Benchmark for CaGa4O7 (C2/c)

Volume. Calculations give 13.45 Å³/atom with r2SCANh, 13.53 Å³/atom with DFT (r2SCAN), 14.04 Å³/atom with SevenNet-0 (machine-learned potential), 14.07 Å³/atom with MACE-MPA-0 (machine-learned potential), 13.55 Å³/atom with PET-MAD-S 1.6 (machine-learned potential), 13.26 Å³/atom with GFN1-xTB (tight binding), 14.03 Å³/atom with DFT-PBE, 13.61 Å³/atom with hybrid DFT (HSE06), 13.55 Å³/atom with DFT-PBEsol, 13.78 Å³/atom with PET-OMat-S+D3(BJ) (machine-learned potential), 13.76 Å³/atom with MACE-MPA-0+D3(BJ) (machine-learned potential), 13.3 Å³/atom with PET-OMAD-S+D3(BJ) (machine-learned potential), 13.41 Å³/atom with r2SCAN+rVV10 and 13.33 Å³/atom with r2SCAN0. Measurements give 13.36 Å³/atom (diffraction).